Crystal  Symmetry  Functional  Result  expt.
Ba4PdSe3  P-6m2  r²SCAN+rVV10  density 5.24 g/cm³; energy above competing phases 54 meV/atom; cohesive energy 4.56 eV/atom  -
orthorhombic iron disilicide  -  DFT (r2SCAN)  volume 12.2 Å³/atom  volume = 12.54 Å³/atom (diffraction)